Calculated properties

formula  space group  case  functional  remark  result  expt.
MgSn5O6  P4mm  -0.75% biaxial strain in the (001) plane  vdW-DF-cx  -  calculated Eg (direct) 1.390 eV  -
MoSSe  P6̄m2  -0.8% uniaxial strain along [1-100]  LDA (VWN)  -  calculated bandgap energy 0.69 eV  MoSSe (P3m1): optical gap = 1.68 eV (film, 1 layer, photoluminescence)
Sc₂GaAl₂P₅  Imm2  -  DFT-PBEsol  -  calculated bandgap energy 1.06 eV  -
Fe₅W₃  Im3̄m  -  PET-OMat-S (machine-learned potential)  -  formation enthalpy 0.14 eV per atom  -
IrPtCoAl3  P4mm  -  MS2  doubtful: the average over energy may be far from the value at the Fermi level itself, and can even change the other way  D(E) averaged from about 0.2 eV below to about 0.2 eV above EF 0.301 states/eV per atom  -
SnSi₂  I4̄m2  -1.6% biaxial strain in the (110) plane  DFT-PBEsol  -  atomic volume 24.0 Å³ per atom  -
ordered W₀.₇₅Mo₀.₂₅O₃  Pmm2  +1.5% biaxial strain in the (100) plane  MACE-MPA-0 (machine-learned potential)  -  atomic volume 14.8 Å³ per atom  -
FePtNi₆  Pmm2  -1.5% biaxial strain in the (001) plane  TPSS  -  total magnetic moment per atom 0.88 μB per atom  -